## Pb3Mg2Sn3S8 (space group Cm)
PET-MAD-S 1.6 (machine-learned potential) results
remark: doubtful: it relaxed to a cell whose proportions differ from the given one's by over 8%
volume: 24.1 Å³ per atom

## MgYNi2Ga2 (space group P-3m1)
SevenNet-l3i5 (machine-learned potential) results
volume: 16.9 Å³ per atom

## Pd2CaGeSi (space group I4mm, No. 107)
r²SCAN results
volume: 18.0 Å³ per atom

## NbRh8 (space group I4/mmm)
r²SCAN+SOC results
volume: 14.1 Å³ per atom

## monoclinic ZnAs2
PBEsol results
volume: 23.0 Å³ per atom
experiment: volume 23.29 Å³/atom (diffraction)

## Cu2Au3 (space group Fmmm, No. 69)
EAM (force field) results
volume: 14.9 Å³ per atom

## NiIr2Ge4 (space group C2/m, No. 12)
PBEsol results
volume: 16.3 Å³ per atom

## SiBiTe3 (space group P-31m)
rVV10 results
volume: 34.5 Å³ per atom

## Al2GeS (space group I-42d)
r²SCAN results
volume: 21.8 Å³ per atom

## Ba2Ga3Ge (space group P6/mmm)
r²SCAN results
volume: 28.2 Å³ per atom

## In2AlPBi2 (space group I-4m2, No. 119)
r²SCAN results
volume: 31.8 Å³ per atom

## NaDySe2 (space group R-3m)
PET-OMat-S (machine-learned potential) results
volume: 26.0 Å³ per atom